DFT results

crystal & space group & method & remark & result & observed \\
\hline
ZnInAsTe & I2₁2₁2₁, no. 24 & DFT-HSE06 & - & computed smallest direct band-gap energy Eg,dir 1.10 eV & - \\
CuMnVO₄ & Cmcm, no. 63 & r2SCANh & - & computed smallest direct band-gap energy Eg,dir 2.21 eV; mass density 4.83 g cm⁻³; ΔE vs. competing phases 19 meV/atom & - \\
rubidium fluorosulfite & P2₁/m, no. 11 & DFT-HSE06 & - & computed smallest direct band-gap energy Eg,dir 5.72 eV & - \\
1T-germanium disulfide & - & HSE06+D3 & - & computed smallest direct band-gap energy Eg,dir 2.11 eV; mass density 4.04 g cm⁻³; ΔE vs. competing phases 93 meV/atom & GeS2 (orthorhombic, Fdd2): density = 3.01 g/cm³ \\
beta-gallium selenide & P6₃/mmc, no. 194 & DFT-HSE06 & - & computed smallest direct band-gap energy Eg,dir 1.88 eV & smallest direct gap = 1.97 eV (powder, diffuse reflectance) \\
SrCuSbOSe₂ & P2₁/m, no. 11 & DFT-HSE06 & - & computed smallest direct band-gap energy Eg,dir 2.07 eV & - \\
scheelite-type zirconium germanate & - & r2SCANh & - & computed smallest direct band-gap energy Eg,dir 5.73 eV; computed SOC-corrected band gap 5.59 eV; mass density 6.07 g cm⁻³; ΔE vs. competing phases -17 meV/atom & - \\
Cr4SnS8 & F-43m & DFT-HSE06 & - & computed smallest direct band-gap energy Eg,dir 0.90 eV & - \\
NaLuS2 & R-3m & DFT-HSE06 & - & computed smallest direct band-gap energy Eg,dir 4.35 eV; mass density 4.98 g cm⁻³; ΔE vs. competing phases -166 meV/atom & - \\
Li₃GaSiO₅ & Pna2₁, no. 33 & DFT-HSE06 & - & computed smallest direct band-gap energy Eg,dir 5.88 eV; computed SOC-corrected band gap 5.74 eV; mass density 3.24 g cm⁻³; ΔE vs. competing phases -9 meV/atom & - \\
Ca₂Zn₃TeS₄ & I4̄m2, no. 119 & DFT-HSE06 & - & computed smallest direct band-gap energy Eg,dir 1.91 eV; mass density 3.44 g cm⁻³; ΔE vs. competing phases 238 meV/atom & - \\
ilmenite magnesium titanate & - & HSE06+D3 & - & computed smallest direct band-gap energy Eg,dir 5.44 eV; mass density 4.03 g cm⁻³; ΔE vs. competing phases -32 meV/atom & band gap = 3.7 eV (geikielite), density = 3.91 g/cm³ (298 K) \\
NiAuF₆ & P1̄, no. 2 & DFT-HSE06 & - & computed smallest direct band-gap energy Eg,dir 1.99 eV; computed SOC-corrected band gap 1.79 eV & - \\
Bi₄O₇ & P1̄, no. 2 & DFT-HSE06 & - & computed smallest direct band-gap energy Eg,dir 2.29 eV & band gap = 1.89 eV (optical gap quoted from earlier work) \\
B3 beryllium telluride & - & DFT-HSE06 & - & computed smallest direct band-gap energy Eg,dir 4.47 eV; computed SOC-corrected band gap 2.35 eV; mass density 5.07 g cm⁻³; ΔE vs. competing phases -500 meV/atom & smallest direct gap = 4.1 eV (298 K), band gap = 2.8 eV (indirect), density = 5.09 g/cm³ (zincblende, calculated (X-ray) density) \\
AgReF₆ & P4₂/mcm, no. 132 & DFT-HSE06 & - & computed smallest direct band-gap energy Eg,dir 1.95 eV & - \\
SmBiTe₃ & R3m, no. 160 & DFT-HSE06 & 4f levels left out & computed smallest direct band-gap energy Eg,dir 1.45 eV & - \\
MgAlCrO4 & Imma & DFT-HSE06 & - & computed smallest direct band-gap energy Eg,dir 5.26 eV & - \\
ordered Hg₀.₂₅Zn₀.₇₅Te & I4̄2m, no. 121 & DFT-HSE06 & - & computed smallest direct band-gap energy Eg,dir 1.55 eV; computed SOC-corrected band gap 1.25 eV & - \\
Ba2HfSnO6 & Fm-3m & DFT-HSE06 & - & computed smallest direct band-gap energy Eg,dir 5.83 eV & - \\
lithium cyanamide & I4/mmm, no. 139 & DFT-HSE06 & - & computed smallest direct band-gap energy Eg,dir 4.87 eV; mass density 1.53 g cm⁻³; ΔE vs. competing phases -326 meV/atom & density = 1.51 g/cm³ (tetragonal) \\
Ce₅Zr₃O₁₆ & C222, no. 21 & DFT-r2SCAN & - & computed smallest direct band-gap energy Eg,dir 2.20 eV & - \\
Ag₂InGaO₄ & P3̄m1, no. 164 & DFT-HSE06 & - & computed smallest direct band-gap energy Eg,dir 2.76 eV; mass density 7.19 g cm⁻³; ΔE vs. competing phases 48 meV/atom & - \\
CdZnGe₂P₄ & I4̄, no. 82 & DFT-HSE06 & - & computed smallest direct band-gap energy Eg,dir 1.91 eV & - \\
Cu2BeGeTe4 & I-4 & DFT-HSE06 & - & computed smallest direct band-gap energy Eg,dir 1.03 eV & - \\
Ag₂BeSnTe₄ & I4̄2m, no. 121 & DFT-HSE06 & - & computed smallest direct band-gap energy Eg,dir 0.31 eV & - \\
Ag₂SnTe₂Se & Cmc2₁, no. 36 & DFT-HSE06 & - & computed smallest direct band-gap energy Eg,dir 0.52 eV & - \\
monoclinic lithium carbonate & - & DFT-HSE06 & - & computed smallest direct band-gap energy Eg,dir 7.43 eV; mass density 2.09 g cm⁻³; ΔE vs. competing phases -235 meV/atom & optical gap = 7.5 eV (roughly, between 7.1 and 7.6 eV by the onset's assumed shape, at 295 K, by reflection electron energy loss spectroscopy), density = 2.11 g/cm³ (273 K) \\
SiS2 & Fdd2 & HSE06+D3 & - & computed smallest direct band-gap energy Eg,dir 4.34 eV; mass density 2.26 g cm⁻³; ΔE vs. competing phases 18 meV/atom & SiS2 (orthorhombic, Ibam): density = 2.02 g/cm³ \\
kuksite (Pb₃Zn₃(TeO₆)(PO₄)₂) & - & r2SCANh & - & computed smallest direct band-gap energy Eg,dir 4.74 eV; computed SOC-corrected band gap 4.33 eV; mass density 6.47 g cm⁻³; ΔE vs. competing phases -25 meV/atom & band gap = 4.9 eV (trigonal), density = 6.469 g/cm³ (trigonal, X-ray density, X-ray diffraction) \\
ferropseudobrookite (iron dititanate) & - & DFT-HSE06 & - & computed smallest direct band-gap energy Eg,dir 1.83 eV & - \\
ordered Hg₀.₂Cd₀.₈Te & R3m, no. 160 & HSE06+D3 & - & computed smallest direct band-gap energy Eg,dir 1.13 eV; mass density 6.38 g cm⁻³; ΔE vs. competing phases 2 meV/atom & Hg0.2Cd0.8Te (alloy, F-43m): band gap = 1.05 eV (300 K, optical transmission) \\